DFT results

[MACE-MPA-0 (machine-learned potential)] Al₅P₂As₃ in Imm2, orthorhombic: formation energy = -0.5 eV per atom
[DFT-PBEsol] MgRh₄Al₃ in Cmmm, orthorhombic, (001) in-plane biaxial strain of +0.5%: density of states within about 0.2 eV of the Fermi level = 0.180 states/eV per atom, energy relative to the unstrained cell = 0.656 meV/atom, mean in-plane stress, positive in tension = 1.772 GPa
[DFT (r2SCAN)] Rh₅InAl₄ in P4/mmm, tetragonal: density of states within about 0.2 eV of the Fermi level = 0.263 states/eV per atom, shear modulus (Hill average) = 101.0 GPa, Young's modulus (Hill average) = 259.4 GPa, elastic constant C11 = 356.2 GPa, elastic constant C12 = 108.8 GPa, elastic constant C13 = 146.1 GPa
[MACE-MPA-0 (machine-learned potential)] Mn₂Fe₅Ni₃ in P2/m, monoclinic: bulk modulus = 157 GPa
[MS-PBEl] CaFeCoC₂ in I-4m2, tetragonal: volume = 12 Å³ per atom
[GW (G0W0 from PBEsol)] InAl₅P₂As₄ in Cm, monoclinic: calculated smallest direct gap = 2.080 eV
[HSE06+D3(BJ)] YHBrI in P-3m1, trigonal: calculated band gap = 4.0 eV
[rVV10+SOC] NaUO₄ in R-3m, rhombohedral: volume = 13 Å³ per atom; vs measured: volume = 13.28 Å³/atom (diffraction)
[DFT (r2SCAN)] MgCd₃SeTe₃ in P3m1, trigonal, (0001) in-plane biaxial strain of -1.2%: volume = 33 Å³ per atom
[r²SCAN+rVV10] Pb₃Sb₂O₈ in C2/m, monoclinic: shortest distance from Sb to its first shell of neighbours = 1.904 Å, longest distance from Sb to its first shell of neighbours = 1.933 Å
[r²SCANh] C₆H₆O₄ in P2₁, monoclinic, at 1 GPa: calculated smallest direct gap = 4.333 eV
[PBEsol+D3(BJ)] C34H16 in P21/c, -1.5% biaxial strain in the (001) plane: hole mass (harmonic mean over directions) = 2.871 m_e
[MACE-MPA-0 (machine-learned potential)] CdHgZn₂Te₂Se₂ in P1, triclinic: bulk modulus = 42 GPa
[DFT-PBEsol] BaMgAg2Al in F222, I-4m2 order: density of states within about 0.4 eV of the Fermi level = 0.591 states/eV per atom
[MACE-MPA-0 (machine-learned potential)] BaAg₂SiS₃Se in P1, triclinic: formation energy = -0.9 eV per atom
[r²SCAN+D4] C₂₀H₁₀N₂ in P-1, triclinic, at 6 GPa (remark: doubtful: the cell isn't fully relaxed): hole mass (harmonic mean over directions) = 2.048 m_e
[PET-OMat-S (machine-learned potential)] Au₃CuSn₃ in R-3, rhombohedral: formation energy = -0.1 eV per atom
[DFT-PBEsol] IrPt₅ in C2/m, monoclinic, at 16 GPa: density of states within about 0.2 eV of the Fermi level = 1.448 states/eV per atom
[WC] BaAgIn₆ in P4/mmm, tetragonal: formation energy = -0.3 eV per atom
[DFT (r2SCAN)] Ti₄N₂O₅ in I4cm, tetragonal: formation energy = -2.7 eV per atom
[PBEsol+DMFT] NiCuPTe₂ in Cmc2₁, orthorhombic: largest lasting moment of a d shell in the paramagnet = 0.080 μB, largest instantaneous moment of a d shell = 1.035 μB, mass enhancement of the quasiparticles = 1.093
[DFT (r2SCAN)] Ti₂Mn₂Ni₂GaAl in P-4m2, tetragonal: volume = 12 Å³ per atom
[DFT (r2SCAN)] Pb₂SnZn₂Se₅ in I4mm, tetragonal: volume = 26 Å³ per atom
[r²SCAN+D3(BJ)] NaTaI₆ in C2/m, monoclinic, (010) in-plane biaxial strain of -2%: calculated smallest direct gap = 1.228 eV